DFT results

monoclinic N$_{6}$Nb$_{3}$TaTi$_{2}$ [Cm], (100) plane strained biaxially by +1.2%
functional: PET-OMat-S (machine-learned potential)
volume: 10.8 Å³/atom

rhombohedral Br$_{3}$In [R$\bar{3}$]
functional: rev-vdW-DF2
volume: 31.2 Å³/atom
lab value: Br3In (C2/m): volume = 30.33 Å³/atom (diffraction)

tetragonal BaMnSb$_{2}$ [I4/mmm]
functional: r2SCAN meta-GGA
volume: 31.0 Å³/atom
lab value: volume = 31.22 Å³/atom (diffraction)

rock-salt PbSe
functional: RPBE
volume: 31.2 Å³/atom
lab value: volume = 28.67 Å³/atom (298 K, diffraction)

hexagonal CoMn [P$\bar{6}$m2], +3% strain applied along the [0001] axis
functional: PET-MAD-S 1.6 (machine-learned potential)
volume: 10.4 Å³/atom

trigonal AlGa$_{2}$P$_{3}$ [P3m1], +1.2% strain applied along the [1$\bar{1}$00] axis
functional: GFN1-xTB (tight binding)
volume: 22.3 Å³/atom

fluorite-type Ga$_{2}$Pt
functional: DFT (PBEsol)
volume: 17.4 Å³/atom
lab value: volume = 17.21 Å³/atom (diffraction)

SnGeSb4Te8 [P2/m]
functional: r2SCAN meta-GGA
volume: 30.7 Å³/atom

rhombohedral Cd$_{2}$CrPt$_{2}$Ru [R3m]
functional: PET-OMat-S (machine-learned potential)
volume: 19.7 Å³/atom

monoclinic GaSn$_{11}$ [Cm], (001) plane strained biaxially by -0.8%
functional: DFT (PBEsol)
volume: 25.9 Å³/atom

rhombohedral ordered Mg$_{0.2}$Zn$_{0.8}$O [R3m], (10$\bar{1}$0) plane strained biaxially by -1%
functional: MACE-MPA-0 (machine-learned potential)
volume: 12.3 Å³/atom

orthorhombic Si$_{4}$TiW [F222], (001) plane strained biaxially by -0.8%
functional: DFT (PBEsol)
volume: 13.4 Å³/atom

orthorhombic HgSb [Pbca]
functional: DFT (PBEsol)
volume: 28.8 Å³/atom

trigonal ordered Sc$_{0.5}$Al$_{0.5}$N [P3m1], external pressure of 5 GPa
functional: PET-MAD-S 1.6+D3(BJ) (machine-learned potential)
volume: 11.9 Å³/atom

BP [P63/mmc]
functional: rVV10
volume: 16.5 Å³/atom
lab value: BP (F-43m): volume = 11.68 Å³/atom (diffraction)

trigonal AgCl$_{2}$Cu [P3m1], external pressure of 4 GPa
functional: GFN1-xTB (tight binding)
volume: 21.9 Å³/atom

orthorhombic FeNi$_{2}$Pt [Pmm2], +0.75% strain applied along the [100] axis
functional: EAM (force field)
volume: 11.8 Å³/atom

Hf2Ni [I4/mcm]
functional: DFT (PBEsol)
volume: 17.3 Å³/atom
lab value: volume = 17.95 Å³/atom (diffraction)

monoclinic ordered Si$_{0.5}$Ge$_{0.5}$ [C2/c]
functional: r2SCAN meta-GGA
volume: 19.6 Å³/atom

Ba-122 (As$_{2}$BaFe$_{2}$), +1% strain applied along the [110] axis
functional: DFT (PBE)
remark: doubtful
volume: 19.8 Å³/atom
lab value: unstrained As2BaFe2 (I4/mmm): volume = 20.43 Å³/atom (293 K, diffraction)

orthorhombic B$_{4}$Co$_{2}$Mo [Immm]
functional: DFT (PBEsol)
volume: 8.1 Å³/atom
lab value: volume = 8.34 Å³/atom (diffraction)

orthorhombic BiO$_{7}$SbY$_{2}$ [Imma]
functional: CHGNet 0.3.0 (machine-learned potential)
volume: 14.1 Å³/atom

monoclinic ordered Hf$_{0.75}$Zr$_{0.25}$S$_{2}$ [C2/m]
functional: rev-vdW-DF2
volume: 21.6 Å³/atom

tetragonal Ag$_{4}$Sc [I4/m], external pressure of 4 GPa
functional: DFT (PBEsol)
volume: 16.6 Å³/atom
lab value: Ag4Sc (I4/m) at ambient pressure: volume = 17.58 Å³/atom (diffraction)